Computed values

B2 YRh [Pm-3m, no. 221] by LAK → formation energy -0.9 eV per atom [experiment: formation enthalpy -152.2 kJ/mol (powder, direct synthesis calorimetry at 1473 K)]
Mg2Cu [Fddd, no. 70] by HSE06+D3 → formation energy -0.1 eV per atom [experiment: formation enthalpy -28.8 kJ/mol, or -0.0995 eV/atom (298 K)]
V5Si3 [I4/mcm] by DFT (LDA) → formation energy -0.6 eV per atom [experiment: formation enthalpy -94 kcal/mol (298 K)]
tetragonal TlSe by optB88-vdW → formation energy -0.3 eV per atom [experiment: formation enthalpy -0.316 eV/atom (α, 298.15 K, electrochemical cell)]